Simulation summary

| formula | symmetry | system | method | remark | result | lab value |
|---|---|---|---|---|---|---|
| Ca4H6BrCl | C2/m, No. 12 | +3% uniaxial strain along [010] | r2SCAN meta-GGA | - | mean atomic volume 15 Å³/atom | - |
| NiCuIr4W2 | P4/nmm, No. 129 | +3% biaxial strain in the (001) plane, other dimensions held | r2SCAN meta-GGA | - | electronic density of states near the Fermi level (within about 0.4 eV) 0.651 states/eV per atom; strain-induced change in total energy 49.11 meV per atom; avg. in-plane stress (+ = tension) 17.74 GPa | - |
| Sc6RuS2 | P-62m | - | r2SCAN meta-GGA | - | electronic density of states near the Fermi level (within about 0.2 eV) 0.868 states/eV per atom | - |
| tungsten pentoxide | C2/c, No. 15 | -3% biaxial strain in the (001) plane, other dimensions held | HSE06 hybrid DFT | - | strain-induced change in total energy 29.21 meV per atom; avg. in-plane stress (+ = tension) -13.72 GPa | - |
| BiTaS4 | P2/m | - | rVV10 | - | mean atomic volume 24 Å³/atom | - |
| CuFeHf4P2 | Pm, No. 6 | - | PET-OMat-S (machine-learned potential) | - | mean atomic volume 16 Å³/atom | - |
| ZnMgSc6O2 | Fm-3m, No. 225 | +1.6% biaxial strain in the (110) plane | HSE06 hybrid DFT | - | electronic density of states near the Fermi level (within about 0.2 eV) 0.425 states/eV per atom; strain-induced change in total energy 6.164 meV per atom; avg. in-plane stress (+ = tension) 3.458 GPa | - |
| Ni3Fe4 | I4/mmm | - | MACE-MPA-0 (machine-learned potential) | without LO-TO splitting | highest Γ-point phonon frequency 241 1/cm | - |
| SmKO2 | R-3m, No. 166 | +2.25% uniaxial strain along [11-20], other dimensions held | HSE06 hybrid DFT | - | net magnetization 1.2 μ_B/atom | - |
| SnAl4Sb2Se | I-42m, No. 121 | - | r2SCAN meta-GGA | - | B_0 54 GPa | - |
| Au4CoRu4 | I4/mmm, No. 139 | - | HSE06 hybrid DFT | doubtful | mean atomic volume 16 Å³/atom | - |
| chalcopyrite copper gallium telluride | - | +1.5% uniaxial strain along [100] | r2SCAN meta-GGA | - | harmonic average of the effective mass of holes over crystal directions 0.164 m₀; strain-induced change in total energy 0.958 meV per atom; axial stress under uniaxial loading (tensile positive) 0.758 GPa | CuGaTe2 (I-42d): hole mass = 0.65 m_e (powder, doped, 300 K, density-of-states mass from measured Seebeck and Hall data) |